crystal & space group & system & observed & method & result \\
\hline
Pt$_{3}$Ba$_{3}$F$_{16}$ & P$\bar{1}$ & - & - & HSE & calculated minimum vertical gap between the valence and conduction bands 3.03 eV \\
NiCo$_{3}$MgSc & R3m & - & - & r²SCAN & heat of formation -0.21 eV per atom \\
LaRuSi2 & Cmcm & - & - & r²SCAN & heat of formation -0.75 eV per atom \\
TcWK$_{2}$O$_{6}$ & P4/mmm & - & - & r²SCAN & mass density 6.28 g/cm3; cohesion energy 5.45 eV per atom \\
AgKCl$_{3}$ & C2/m & - & - & r2SCAN+rVV10 & heat of formation -1.32 eV per atom \\
Os$_{2}$CaSi$_{2}$ & I4/mmm & - & - & r2SCAN+rVV10 & net spin moment 0.00 μB per atom \\
Gd$_{2}$NH$_{2}$ & P$\bar{3}$m1 & - & - & r²SCAN & heat of formation -1.16 eV per atom \\
ZnNi$_{5}$Ge$_{2}$ & Pmm2 & - & - & r²SCAN & mass density 9.15 g/cm3; cohesion energy 4.25 eV per atom; total DOS at the Fermi energy 0.614 per eV per atom \\
Rb4OBr2 & I4/mmm & temperature: 300, carriers: electrons, doping: 19 & - & r²SCAN & CBM deformation potential E$_{def}$ 0.7 eV; clamped-ion permittivity ε$_{∞}$ used for AMSET transport calculations 2.6 \\
V$_{3}$GeN & Cmcm & - & - & r²SCAN & heat of formation -0.80 eV per atom \\
tetragonal Cu$_{3}$YBa$_{2}$O$_{6}$ & - & - & volume 14.75 Å³/atom (diffraction) & r²SCAN & volume per atom 14.7 Å^3/atom \\
Fe$_{2}$CuNa$_{3}$O$_{6}$ & C2 & - & - & r²SCAN & volume per atom 10.5 Å^3/atom \\